Simulation summary

compound; space group; measured; method; enthalpy of formation [eV/atom]
trigonal CaAs2O6; P-31m; -; r2SCAN+rVV10; -2.00
ThIr2; Fd-3m; formation enthalpy -234 kJ/mol (give or take 0.035, by high-temperature direct synthesis calorimetry); r2SCAN meta-GGA; -0.86
tetragonal CrBe; P4/mmm; -; DFT (PBE); 0.04
Ti3V2Ga3; P63/mcm; -; r2SCAN meta-GGA; -0.45
CaSiAs2; I-42d; -; r2SCAN meta-GGA; -0.70
RbBaInTe3; Cmcm; -; r2SCAN+rVV10; -1.24
orthorhombic LiCaN; Pnma; formation enthalpy -217 kJ/mol (powder, high-temperature oxide melt drop solution calorimetry); r2SCAN meta-GGA; -0.78
monoclinic LiSi5BO12; P2; -; r2SCAN meta-GGA; -2.86